Within MACE-MPA-0 (machine-learned potential), ZnS [#156] is found to have a volume of 20.2 Å³ per atom. When ZnS (16-layer polytype, P63mc) is measured, the volume is 19.78 Å³/atom (diffraction).

Pb2SnTiO6 [#38] was studied in SevenNet-l3i5 (machine-learned potential), where its volume equals 13.8 Å³ per atom.

GeSi7C8 [R3m] was studied in rSCAN (remark: doubtful: it includes the strain energy of another functional's geometry), where its formation energy equals -0.26 eV per atom.

RhIrO4 [#65] was studied in DFT (PBEsol), where its formation energy equals -0.91 eV per atom.